First-principles data

GGA-PBEsol gives L21 InCu2La (-1.5% axial strain in the [111] direction) a volume of 19 Å^3/atom. In experiments on unstrained InCu2La (Fm-3m), the volume is 20.14 Å³/atom (diffraction).
DFT-LDA gives Bi3AsSe3Te3 [R3m] (on the lattice of Bi3SbSe3Te3) a theoretical E_gap of 0.2 eV.
SevenNet-0 (machine-learned potential) predicts that WSiC2 [P6_3mc] has a G_VRH of 54.05 GPa, an E_VRH of 150.4 GPa, a second-order elastic constant C11 of 314.6 GPa, a second-order elastic constant C12 of 174.8 GPa, a second-order elastic constant C13 of 186.6 GPa and a second-order elastic constant C33 of 358.2 GPa.
r²SCAN gives Ba3CdV2O9 [P-3m1] a net spin moment of 0.0 μB per atom.
DFT-LDA gives Pb4AsTe2Br [P1] (P1-ordered) a volume of 30 Å^3/atom.
PBE0@PBE predicts that ordered Cd0.75Hg0.25S [P3m1] (-2% axial strain in the [11-20] direction) has a theoretical E_gap of 2.1 eV.
DFT-LDA predicts that Na2MnO3 [C2/m] (remark: not the ground state) has a volume of 10 Å^3/atom.
GGA-PBEsol gives cadmium silicon diphosphide [R3m] a formation energy from the elements of 0.0 eV per atom. Experiment gives CdSiP2 (I-42d) a formation enthalpy of -108.8 kJ/mol.
GGA-PBE gives L12 Ni3Ge a volume of 11 Å^3/atom.
GGA-PBE predicts that CaF2-type cobalt disilicide (+1% axial strain in the [111] direction) has a frequency of the lowest Γ-point optical mode (negative values denote imaginary frequencies) of 317.5 cm⁻¹.
PET-OMat-S (machine-learned potential) gives CaZn3S3Se [P3m1] a volume of 24 Å^3/atom.
r²SCAN predicts that Co2La2O3Se2 [I4/mmm] (spin-unpolarized) (remark: doubtful) has a density of states within about 0.2 eV of the Fermi energy of 0.296 states/eV per atom.
r²SCAN predicts that CuCaP [P6_3/mmc] ((0001) plane strained biaxially by +1%, remaining dimensions unchanged) (remark: doubtful: the gap is so narrow that the bands may be crossed or inverted) has a theoretical lowest direct band-gap energy E_dir of 1.080 eV.
B3LYP gives ordered Hg0.5Cd0.5Se0.25S0.25Te0.5 [Pmm2] a theoretical E_gap of 1.0 eV.
r²SCAN gives NiPdIrSi6 [Imm2] a formation energy from the elements of -0.4 eV per atom.
GGA-PBEsol predicts that Zn5MgSe3Te3 [P3m1] has a frequency of the lowest Γ-point optical mode (negative values denote imaginary frequencies) of 24.06 cm⁻¹.